| formula | space group | system | functional | remark | calculated VBM–CBM gap [eV] | observed |
|---|---|---|---|---|---|---|
| CdHgI4 | P-4m2 | - | PBE+D3 | - | 1.56 | - |
| PtTaS₄ | P2/m | fixed VPtS₄ cell | PBE | - | 0.00 | - |
| ZnAgRe₂ | P4/mmm | - | PBE | - | 0.00 | - |
| Cu₅Ca | P6/mmm | - | PBE+D3(BJ) | - | 0.00 | - |
| Al4Te2SeS | P3m1 | on the lattice of Ga4Te2SeS | PBEsol+D3 | - | 0.49 | - |
| Al₂IrTa | I4̄m2 | ε_[110] = +1.2%, uniaxial | PBEsol | - | 0.00 | - |
| GaCuCl₄ | Cmmm | - | HSE06 | - | 1.53 | - |
| K₂SeO | P6₃mc | ε_[0001] = +0.8%, uniaxial | PBEsol | - | 0.86 | - |
| Sn3GeO4 | Cm | +1% uniaxial strain along [001] | HSE06@PBE | - | 0.98 | - |
| ordered In₀.₅Ga₀.₅Se | I222 | - | HSE06 | - | 0.50 | - |
| diopside (CaMgSi2O6) | C2/c | +1.5% uniaxial strain along [010] | PBE0@PBE | - | 7.48 | - |
| KCNTe | Pbcm | - | PBEsol | - | 2.64 | - |
| 1T-SnSe₂ | - | ε_[112̄0] = +2.25%, uniaxial | PBE+D3(BJ) | doubtful: the gap is so narrow that the bands may be crossed or inverted | 0.14 | unstrained SnSe2 (1T layered hexagonal (trigonal), P-3m1): band gap 1.0 eV (optical absorption) |
| KMgP | P4/nmm | - | PBEsol | - | 1.74 | - |
| Sn3Si7 | R3m | +1.5% biaxial strain in the (0001) plane | PBEsol | - | 0.00 | - |
| tetragonal NaNbO3 | P4/mbm | +1% biaxial strain in the (100) plane | HSE06@PBE | - | 3.53 | unstrained NaNbO3 (Pbcm): band gap 3.4 eV (photoconductivity) |
| ordered Zr₀.₄Ti₀.₆N | I4/mmm | +0.75% equibiaxial strain in (001) | RPBE | - | 0.00 | - |
| PdLi₂O₂ | Immm | ε_[010] = -0.75%, uniaxial | r2SCAN+rVV10 | - | 1.57 | - |
| SiGe | Pmma | - | HSEsol | - | 0.89 | Si0.5Ge0.5 (alloy, amorphous): optical gap 1.43 eV (film, hydrogenated a-Si,Ge:H, about 50 at.% Ge, magnetron sputtered, Tauc plot) |
| GeMoN₂F₄ | Amm2 | - | mBJ | - | 3.44 | - |
| β-Y₂Si₂O₇ | C2/m | under biaxial strain of -3% in the (100) plane, other dimensions fixed | PBEsol | - | 4.92 | - |
| Zn₂MgO₃ | P3m1 | P3m1 chemical order, 17% hetero-pairs | HSE06 | - | 2.93 | Zn2MgO3 (alloy, P63mc): band gap 3.99 eV (film, optical transmission) |
| Ga2Al2N3P | Pmm2 | - | revPBE | - | 0.00 | - |
| β-cristobalite-type GeO2 | I-42d | - | GW (G₀W₀@PBE) | - | 6.49 | GeO2 (rutile, P42/mnm): band gap 4.68 eV |